First-principles data

[DFT (PBEsol)] h-BN-type MgO, P = 12 GPa (remark: without LO-TO splitting): top zone-centre optical mode = 593 cm-1 [observed: MgO (rocksalt, Fm-3m) at ambient pressure: highest zone-centre phonon 396 cm⁻¹ (single crystal, 300 K, infrared spectroscopic ellipsometry)]
[EAM (force field)] hcp Ru, -2.4% isotropic strain within the (11-20) plane: volume per atom = 13.3 Å³ per atom [observed: unstrained Ru (P63/mmc): volume 13.55 Å³/atom (diffraction)]
[DFT (PBE)] Al2Ga2InP5 in R3m, +3% isotropic strain within the (11-20) plane: directional harmonic mean hole mass ⟨1/mh*⟩⁻¹ = 0.263 mₑ, elastic strain energy = 19.62 meV per atom, average in-plane normal stress (+ tensile, − compressive) = 4.507 GPa
[PBE+U] Pb2SnTiO6 in P4mm (remark: doubtful: it includes the strain energy of another functional's geometry): relative total energy (P4/mmm phase taken as zero) = -36.55 meV per atom